Simulation summary

At the revTPSS level, Pd6Al5 (Immm, #71) shows a mass density of 7.94 g/cm³ and an electronic DOS g(EF) of 0.34 per eV per atom.
According to HSE06, fluorite zirconium dioxide has a computed Eg^dir of 5.38 eV and a bandgap calculated with spin–orbit coupling (SOC) of 4.98 eV. Measurements on it find a band gap of 5.8 eV (cubic fluorite, indirect). Measurements on ZrO2 (monoclinic, P21/c) find a smallest direct gap of 5.3 eV (electron energy loss spectroscopy).
According to HSE06, Ra5Nb4O15 (P-3m1) has a computed energy gap of 4.14 eV.
According to r²SCAN, harmonic, rhombohedral K2Sn2O3 (R-3m) has a lowest Γ-point optical phonon frequency (r2SCAN, negative if imaginary) of -47 1/cm, a r2SCAN wavenumber of the highest optical mode at Γ excluding the non-analytical term of 720 1/cm, a lowest r2SCAN vibrational frequency among modes that double the unit cell (negative for an imaginary mode) of -48 1/cm, a r2SCAN most negative phonon frequency (0 if no imaginary modes) of -48 1/cm and an ω_max (r2SCAN) of 756 1/cm.
At the r²SCAN level, GdNiAl2 (Cmcm, #63) shows a shear modulus of 53 GPa and an E of 134 GPa.
At the r²SCAN level, Ti3W2MoB4 (Amm2) shows a cell volume per atom of 11.4 A^3/atom.
According to DD-r²SCANH with spin-orbit coupling, Cu2MgSiS4 (Pmn21) has a bandgap difference (lowest direct − fundamental, DD-r2SCANH) of 0.00 eV.
According to r²SCAN, MnNi7 (P4/mmm, #123) has a magnetization M of 1.07 μB/atom.
According to r²SCAN, Ca2Ga2GeO7 (P-421m) has a compression modulus of 99 GPa.
At the r²SCAN+U level, the (110) surface of MgFeGaO4 (P4122) shows a surface energy γ of 1.52 J/m2.
At the r²SCAN, averaged at 300 K, over all directions level, Sr16Ge16O47S (I4/mmm, #139) shows a ⟨mh*⟩ of 1.82 m_0.
At the RPBE level, DyPd7Au4 (P4/mmm, #123) (face: (1 1 3)) (remark: on (113)) shows a zero-charge potential calculated with the RPBE functional of -0.34 V and a double-layer capacitance (RPBE) of 14.7 μF/cm².
According to PBEsol, a neutral Ti vacancy in Ti2NbSi (Cmcm) (Ti-rich) has a ΔEf of 3.20 eV.
At the r²SCAN level, the (331) face of Y2Co2O7 (Fd-3m, #227) (remark: may be polar) shows a surface energy γ of 1.34 J/m2.
At the HSE06 level, Ca2Cl3F (C2/m) shows a computed energy gap of 6.48 eV.
At the r²SCAN+rVV10 level, scheelite-type strontium molybdate shows a shear modulus of 37 GPa and an E of 96 GPa. Experiment gives it a shear modulus of 33 GPa and a Young's modulus of 87 GPa.
According to r²SCAN, Dy6WO12 (R-3) has a ΔHf of -3.66 eV per atom. When Dy6WO12 (phase not stated) is measured, the formation enthalpy is -6543 kJ/mol, or -3.5691 eV/atom (298 K).
According to r²SCAN, Sr2Ni9Ge (Cmmm, #65) has a minimum site-exchange energy of two unlike atoms of -0.04 eV.
At the r²SCAN level, Co3ZnN (Pm-3m, #221) shows a magnetization M of 0.71 μB/atom.
According to QSGW with the vertex, Mg2Si2AsP3 (C2, #5) has a vertex-corrected QSGW band gap of 2.32 eV and a minimum direct band gap from QSGW with vertex corrections of 2.32 eV.
At the r²SCAN+rVV10 level, trivanadium tetrasulfide (C2/m, #12) shows a magnetization M of 0.00 μB/atom.
According to r²SCAN, the (210) surface of CsAu3Ga2 (Pnma) has a work function Φ of 2.94 eV.
According to r²SCAN, the (102) face of Ba2AgZn3 (Fmmm, #69) has a surface energy γ of 0.52 J/m2.
According to r²SCAN, Ti3SbH (Pm-3m, #221) (spin-unpolarized) has a computed energy gap of 0.00 eV.
According to r²SCAN+rVV10, BaBi2O4 (C2/m, #12) has a mass density of 7.80 g/cm³, an energy above the lowest-energy combination of other phases of -11 meV/atom and an atomisation energy per atom of 4.55 eV per atom.
At the r²SCAN level, CaTa2C3 (P-3m1) shows a compression modulus of 215 GPa.
According to r²SCANh, InAl7Te16O44 (P1) has a ΔHf of -1.66 eV per atom.
At the derived from HSE06, and from the study of self-trapping (r²SCAN, with the carrier's self-interaction removed), with any spin-orbit correction level, Sr2CaMoO6 (P21/c) shows a computed electron polaron level relative to the valence band maximum, with any spin-orbit correction to Eg of 2.55 eV.
At the a search for surface states (r²SCAN) level, Cu2AlBTe4 (I-4, #82) (remark: may differ on a face or cut of like energy) shows a computed extension of empty surface states into the gap from the conduction band edge of 0.29 eV, a computed energy by which filled surface states extend into the bandgap of 0.00 eV and a computed total in-gap energy width of surface states of 0.29 eV.
At the r²SCAN+rVV10 level, Ba6Al2O8(O2) (I4/m, #87) shows a compression modulus of 75 GPa.
According to r²SCAN, NdPt3 (Pm-3m, #221) has a ΔHf of -0.92 eV per atom.
At the r²SCAN level, Ni7Cu2 (P-31m, #162) shows a compression modulus of 205 GPa.